Calculated properties

ZrAg3S4 in P-43m, #215 by r²SCAN => lattice constant a 6.097 Å, density 3.979 g/cm³, mean distance to the nearest neighbour 2.476 Å
RuPd3Ni2Si3 in Amm2, #38 by r²SCAN => volume 13 Å³/atom
Magnéli phase Ti9O17, +1% isotropic strain within the (010) plane by GGA-PBEsol => volume 11 Å³/atom [expt.: unstrained Ti9O17 (P-1): volume = 10.45 Å³/atom (diffraction)]
In2CoNiSn2 in R3m, #160, +0.8% isotropic strain within the (11-20) plane by GGA-PBEsol => volume 19 Å³/atom
Nb4VB6 in Cmmm, #65 by SOGGA11 => formation energy -0.7 eV/atom
CaAl2O4 in P21/m, #11 by AM05 => calculated band gap 5.1 eV
Pd2F5 in C2/c, #15 by r²SCAN => density of states within about 0.4 eV of the Fermi level 0.452 states/eV per atom
Co4NiCu in P3m1, #156 by r²SCAN => volume 11 Å³/atom